Calculated properties

Calculations on Ca$_{2}$InBi$_{5}$ (No. 139) with PBEsol yield a cell parameter a of 6.927 angstrom, a length of lattice vector c of 9.713 angstrom, a mass per unit volume of 8.835 g/cm3 and a mean nearest-neighbour distance of 3.449 angstrom.

Calculations on Ga$_{5}$Al$_{2}$As$_{4}$Sb$_{3}$ (No. 160) with r2SCAN yield a cell parameter a of 4.159 angstrom, a length of lattice vector c of 71.37 angstrom, a mass per unit volume of 4.974 g/cm3 and a mean nearest-neighbour distance of 2.507 angstrom.

Calculations on Ba$_{3}$Ta$_{2}$CrO$_{9}$ (No. 164) (under uniaxial strain of -1% in the [0001] direction) with r2SCAN yield a cell parameter a of 5.739 angstrom, a length of lattice vector c of 6.951 angstrom, a mass per unit volume of 8.122 g/cm3, a mean nearest-neighbour distance of 2.169 angstrom, a shortest Cr–neighbor distance in the first coordination shell of 2.031 angstrom and a maximum first-shell Cr–neighbour separation r$_{max}$ of 2.031 angstrom.

As measured, C8H8BrNO2 (P21) has a = 3.985, b = 9.108, c = 12.141 Å (single crystal, 296 K, single-crystal X-ray diffraction, on the paper's own axes). Calculations on C$_{8}$H$_{8}$BrNO$_{2}$ (No. 4) with r²SCAN+D3(BJ) yield a cell parameter a of 3.853 angstrom, a lattice parameter b of 9.103 angstrom, a length of lattice vector c of 11.83 angstrom, a mass per unit volume of 1.859 g/cm3, a mean nearest-neighbour distance of 1.185 angstrom and a conventional unit cell angle β of 97.63 degrees.